Q: What does r²SCAN give for Bi12BO20 (space group I23)?
A: The largest atomic moment is 0.15 μB, the magnetisation is 0.02 T, the size of the spin polarisation at Fermi level is 100 % and the lead of parallel spins over the best other order is 14 meV per magnetic atom.

Task: estimate the r²SCAN result for Gd7Ir2Se2 (space group Imm2).
Answer: largest atomic moment 7.43 μB, magnetisation 0.00 T, size of the spin polarisation at Fermi level 0.00 % and lead of parallel spins over the best other order -8 meV per magnetic atom

Task: estimate the r²SCAN result for Fe₆BP (space group C2).
Answer: largest atomic moment 2.71 μB, magnetisation 1.98 T, size of the spin polarisation at Fermi level 46 % and lead of parallel spins over the best other order 62 meV per magnetic atom

Task: estimate the r²SCAN result for Sc₂S (space group P3̄m1).
Answer: largest atomic moment 0.27 μB, magnetisation 0.00 T, size of the spin polarisation at Fermi level 0.00 % and lead of parallel spins over the best other order -15 meV per magnetic atom

Task: estimate the r²SCAN result for CuIr (space group R3̄m) (remark: the magnetic order is undecided).
Answer: largest atomic moment 0.25 μB, magnetisation 0.13 T, size of the spin polarisation at Fermi level 9 % and lead of parallel spins over the best other order 1 meV per magnetic atom

Experiment gives NiMoO4 (C2/m) an ordered moment of 1.62 μB (for Ni, 1.5 K, neutron powder diffraction).
Task: estimate the r²SCAN result for α-NiMoO4 (space group C2/m).
Answer: largest atomic moment 1.62 μB, magnetisation 0.00 T and lead of parallel spins over the best other order -1 meV per magnetic atom

Task: estimate the r²SCAN result for CaTm3Mn4Si4 (space group P4mm) (remark: 4f moments left out).
Answer: largest atomic moment 3.54 μB, magnetisation 0.00 T, size of the spin polarisation at Fermi level 0.00 % and lead of parallel spins over the best other order -163 meV per magnetic atom

Q: What does r²SCAN+rVV10 give for NbTa₂Se₂S₄ (space group Cm)?
A: The largest atomic moment is 0.53 μB, the magnetisation is 0.00 T, the size of the spin polarisation at Fermi level is 0.00 % and the lead of parallel spins over the best other order is -15 meV per magnetic atom.

Task: estimate the r²SCAN result for ZrAg2 (space group I4/mmm).
Answer: largest atomic moment 0.37 μB, magnetisation 0.00 T, size of the spin polarisation at Fermi level 0.00 % and lead of parallel spins over the best other order -7 meV per magnetic atom

Task: estimate the r²SCAN result for NbEuBa₂O₆ (space group C2/m).
Answer: largest atomic moment 5.92 μB, magnetisation 0.45 T and lead of parallel spins over the best other order 2 meV per magnetic atom

Task: estimate the r²SCAN result for Mn2Ir (space group Cmmm).
Answer: largest atomic moment 3.68 μB, magnetisation 0.00 T, size of the spin polarisation at Fermi level 0.00 % and lead of parallel spins over the best other order -301 meV per magnetic atom

Task: estimate the r²SCAN+U result for BaFeS₂O₈ (space group P1̄) (remark: the magnetic order is undecided).
Answer: largest atomic moment 3.49 μB, magnetisation 0.00 T and lead of parallel spins over the best other order 0.0 meV per magnetic atom